First-principles data

Compound  Space group  System  Functional  Remark  Calculated band gap Eg [eV]  experiment
(10-10)-oriented IrLa2 surface  P-3m1  7.3 Å slab  rev-vdW-DF2  -  0.00  -
FeNi4Al  C2/m  -  HSE06  -  0.00  -
In3Se2S2  C2/m  (001) surface, 6.6 Å film  HSE06  -  0.00  -
(100)-oriented HfCu2S3 surface  P2_1/m  18.1 Å slab  PBEsol  -  0.41  -
ZnPt2Rh  -  thin (100)-oriented layer, approximately 8 Å in thickness, {110}-oriented in the parent tetragonal frame, iridium in place of the outermost platinum  PBEsol  -  0.00  -
In5AlCo8Mn2  P2/m  -  HISS  -  0.00  -
Hf3TiS5Se3  Cm  sheet, 1 layer  HSEsol  -  1.21  -
(100)-oriented sodium zinc arsenate surface  I-4  5.1 Å slab  HSE06  -  4.88  -
(110)-oriented GaRh2Ta surface  P4/mmm  4.1 Å slab  HISS+SOC  -  0.00  -
(100)-oriented InNi2Sc2 surface  P4/mbm  7.1 Å slab  LDA  -  0.00  -
(001)-oriented TaRhO4 surface  P2/c  7.7 Å slab  HSE06  -  1.73  -
(010)-oriented ZnInScSe3 surface  P2_1/m  5.8 Å slab  HSEsol  -  1.62  -
(010)-oriented RhMoP surface  Pnma  3.9 Å slab  HSE06  -  0.00  -
YLuO4  -  thin (010)-oriented layer, approximately 7 Å thick, indexed in the ordered unit cell, with Dy on the outermost Lu sites  HSE06  -  4.00  -
BaAuGe  P-6m2  (11-20) surface, 8.9 Å film  PBEsol  -  0.00  -
(010)-oriented NiZr2Ge2 surface  C2/m  7.9 Å slab  r2SCAN  -  0.00  -
CsK4H5  C2/m  (100) surface, 11.7 Å film  HSEsol  -  3.39  -
(001)-oriented V2NiS4 surface  C2/m  15.6 Å slab  PBEsol  -  0.00  -
NbTa4C4  I4/m  -  HISS+SOC  -  0.00  -
(010)-oriented double perovskite NiMnSc2O6 surface  -  5.3 Å slab  r²SCAN+rVV10  not the ground state  1.59  -
(110)-oriented Al3Fe4Ta surface  P4/mmm  4.1 Å slab  PBEsol+DMFT  -  0.00  -
Pt2ThSi2  Fmmm  -  HSE06  -  0.00  -
(11-20)-oriented CuRh3 surface  P-6m2  8.0 Å slab  HSE12  -  0.00  -
TiRb2Br4Cl2  I4/mmm  -  DD-r²SCANH  -  3.91  -
Sb3TeSe  P2/m  -  r2SCAN  -  0.00  -
barium aluminum oxide  C2  -  LDA  -  4.09  BaAl2O4 (P63): band gap 5.8 eV (approximate)
(0001)-oriented GaZn2Rh surface  P6_3/mmc  15.8 Å slab  HSE06  -  0.00  -
TiZrGe2O8  I-4  -  DD-r²SCANH  -  4.92  -
(100)-oriented In2Co surface  Fddd  7.7 Å slab  HISS  -  0.00  -
ZnSnSb2  I-42d  -  PBEsol  -  0.00  band gap 0.4 eV
MnWTa2  P4/mmm  -  PBEsol+SOC  -  0.00  -
(010)-oriented Al2Sr3Si2 surface  Immm  11.9 Å slab  HSE06  -  0.00  -